Computed values

Calculations on Cl₃GeRb (R3c) with r²SCAN+rVV10 yield a magnetic moment of 0.00 μB per atom.
With r²SCAN+rVV10, we obtain for PbUO4 (R-3m) (remark: without LO-TO splitting) a highest zone-center phonon of 647 cm⁻¹.
In experiments on Ge2In2O7 (C2/m), the volume is 12.73 Å³/atom (300 K, diffraction). Calculations on thortveitite-type Ge₂In₂O₇ with r²SCAN+rVV10 yield a volume of 12.9 Å³ per atom.
With r²SCAN with the coupling to phonons, we obtain for AsTiZr (I4/mmm) a Sommerfeld coefficient γ in r2SCAN of 3.72 mJ/(mol K²).